Calculated properties

compound, space group, system, method, remark, total magnetic moment per atom [μB/atom], experiment
Cd3MnTe4, Pmm2, +4.5% biaxial strain in the (001) plane, B3LYP, -, 0.00, -
rhombohedral Mn2ZrTiO6, R3, -, mBJ, not the ground state, 1.00, -
tetragonal Na4IrO4, I4/m, -, GGA-PBE, -, 0.33, -
trigonal Co2Ni, P-3m1, -, WC, -, 1.29, -
hexagonal YMn6Sn6, P6/mmm, "ε_[0001] = +1.2%, uniaxial", GGA-PBE, -, 1.01, -
monoclinic Na2NiTiO4, P2/m, -, PBEsol+U, -, 0.25, -
orthorhombic CoSO4, Pnma, -, PBE+U, -, 0.00, -
cubic perovskite BaCrO3, -, -, GGA-PBE, not the ground state, 0.40, -
tetragonal Cr2As, P4/nmm, -, GGA-PBEsol, doubtful, 0.00, -
Cu2FeMo2O8, P-1, -, PBE+U, -, 0.00, -
monoclinic AlCo2Ni, P21/m, -, GGA-PBEsol, -, 0.66, -
hexagonal Mn6GaSn, P-6m2, magnetic moments reversed on every other (0001) plane, MS2, -, 0.07, -
cubic EuTiO3, Pm-3m, -, GGA-PBE, -, 1.37, "EuTiO3 (perovskite, slightly tetragonal at low temperature, I4/mcm): saturation moment per atom = 1.346 μB (powder, SQUID magnetometry)"
monoclinic CoRu2Ni, Cm, -, GGA-PBE, -, 0.31, -
tetragonal Fe2IrNi, P4/mmm, -, GGA-PBE, doubtful, 1.85, -
tetragonal CdCoO2, P-4m2, -, r²SCAN, not the ground state, 0.76, -